Calculated properties

Crystal; Space group; System; expt.; Theory; Remark; Atomic volume [Å3/atom]
Mn3Co4Zn; R-3m; -; -; MACE-MPA-0 (machine-learned potential); -; 12
MgCaZn3Se5; Imm2; -; -; SevenNet-l3i5 (machine-learned potential); -; 26
Cd3HgS2Se2; Pmm2; -; -; hybrid DFT (HSE06); -; 27
Cu2HgSiSTe2Se; Cm; -; -; WC; -; 24
LaTiTaO6; P-31c; -0.5% (0001) biaxial strain; -; PET-OMAD-S (machine-learned potential); -; 14
lutetium monoxide; P6_3/mmc; -; -; DFT (r2SCAN); -; 13
Ag2TeS3; Cc; -; volume = 22.90 Å³/atom (diffraction); PET-OMAD-S (machine-learned potential); -; 22
Pt5Au; P4/mmm; 10 GPa; -; TM; -; 15
In2GaAlAs4; Cm; -; -; PET-OMAD-S (machine-learned potential); -; 25
Ti2Ir2NiCuAl2; P-4m2; -; -; hybrid DFT (HSE06); -; 14
Zr4GaSnC2; P-6m2; -; -; PET-OMAD-S (machine-learned potential); -; 17
AlB2-type HfB2; P6/mmm; -; volume = 9.90 Å³/atom (diffraction); hybrid DFT (HSE06); -; 10
Zr2Ru3GeSi3; Amm2; -; -; MACE-MPA-0 (machine-learned potential); -; 16
MgYCu3Ag; R3m; -; -; DFT (PBEsol); -; 16
alpha-TiPt; -; +2% (001) biaxial strain; unstrained TiPt (Pm-3m): volume = 16.26 Å³/atom (diffraction); EAM (force field); -; 17
TaZrCrRu; P4mm; -; -; DFT (r2SCAN); -; 16
Sc3SiO; P4/mbm; -; -; r2SCAN+rVV10; -; 16
Sr2InO4; I4/mmm; -; -; DFT (PBEsol); -; 15
Al4NPBi2; Pm; -; -; MACE-MPA-0 (machine-learned potential); doubtful: it relaxed to a cell whose proportions differ from the given one's by over 8%; 22
K2GaBiO4; P2/m; -; -; vdW-DF3-opt2; -; 15
C4SiGe3; R3m; -; -; DFT (PBEsol); -; 12
Ta4TiCN4; P3m1; -; -; DFT (PBEsol); -; 11
tetragonal rutile tin(IV) oxide; -; ε_[110] = +0.8%, uniaxial; unstrained SnO2 (P42/mnm): volume = 11.97 Å³/atom (diffraction); LAK; -; 12
Ba3Sc2ZrO9; P-3m1; -; -; MACE-MPA-0 (machine-learned potential); -; 15